Simulation summary

crystal; symmetry; case; method; result; observed
BaCaNb2O6; Imm2, orthorhombic; -; DFT-PBEsol; "calculated density 5.780 g/cm3; nearest-neighbor distance averaged over all atoms 2.141 angstrom; cell parameter a 5.688 angstrom; unit-cell parameter b 8.067 angstrom; cell parameter along the c axis 5.750 angstrom; ⟨d⟩ from the Nb site to its 6 NNs 2.023 angstrom"; -
LaFeO3 (lanthanum ferrite); R-3c, rhombohedral; -; WC; "near-Fermi-level density of states (DOS, window half-width ≈ 0.2 eV) 0.510 states/eV per atom; spin polarization around the Fermi energy -65.69 %; largest local magnetic moment (spin contribution) 2.483 Bohr magnetons"; LaFeO3 (orthorhombic perovskite, Pnma): ordered moment 4.4 μB (for Fe, neutron diffraction)
BeHgZn2Te4; C2, monoclinic; +2.4% biaxial strain in the (001) plane; GLLB-SC; electron band mass 0.10 m_0; -
ZrGe (zirconium monogermanide); Fm-3m, cubic; -; DFT (LDA); "near-Fermi-level density of states (DOS, window half-width ≈ 0.2 eV) 0.246 states/eV per atom; avg. Fermi velocity v_F 4.758 10⁵ m/s; modulus of rigidity (Hill average) 53.69 GPa; Hill-averaged Young's modulus 141.1 GPa; elastic stiffness c11 306.4 GPa; elastic stiffness c12 36.56 GPa"; -
SiO2; C2/c; -1.5% uniaxial strain along [010]; DFT-PBEsol; calculated bandgap energy 5.67 eV; unstrained SiO2 (hexagonal, P3121): band gap 8.9 eV (direct)
YLuAl2O6; P-3m1, trigonal; -; DFT (LDA); V/N 11.1 Å³ per atom; -
Bi2SbSe3; P3m1, trigonal; -; PBE+rVV10L; ΔE_f -0.30 eV atom⁻¹; -
AlN; Fm-3m; -; CHGNet 0.3.0 (machine-learned potential); V/N 8.4 Å³ per atom; AlN (P63mc): volume 10.43 Å³/atom (diffraction)
CoZrH3; Cmcm, orthorhombic; spins ferromagnetic; LDA (VWN); near-Fermi-level density of states (DOS, window half-width ≈ 0.2 eV) 0.508 states/eV per atom; -
InAl3P2As2; I212121, orthorhombic; -; PET-OMat-S (machine-learned potential); E − E(Pmm2 ordering) -4.921 meV per atom; -
Ge3C; P3m1, trigonal; -; PET-OMat-S (machine-learned potential); "elastic stiffness c44 43.78 GPa; ν_VRH 0.281; H_V (empirical estimate) 6.322 GPa; longitudinal wave speed c_L in a polycrystal 5.029 km s⁻¹; v_t (polycrystal) 2.777 km s⁻¹; Debye temperature Θ_D from the average sound velocity 354.3 K"; -
α-cristobalite GeO2; P41212; -; HSE06@PBE; calculated bandgap energy 5.30 eV; GeO2 (rutile, P42/mnm): band gap 4.68 eV
PbSi2C3; Imm2, orthorhombic; +2.4% uniaxial strain along [010], other dimensions held; DFT-PBE; "strain energy 8.063 meV per atom; uniaxial stress (tension positive) 8.424 GPa"; -
K2NiF4-type dicalcium silicate; I4/mmm, tetragonal; -; rigid-ion Morse (force field); V/N 11.0 Å³ per atom; Ca2SiO4 (P21/c): volume 12.24 Å³/atom (diffraction)
CoPdFe; P-3m1, trigonal; -; DFT-r2SCAN; magnetization M 1.69 μB/atom; -
PtAu2; Cmcm, orthorhombic; -; DFT-PBE; ΔE_f 0.04 eV atom⁻¹; -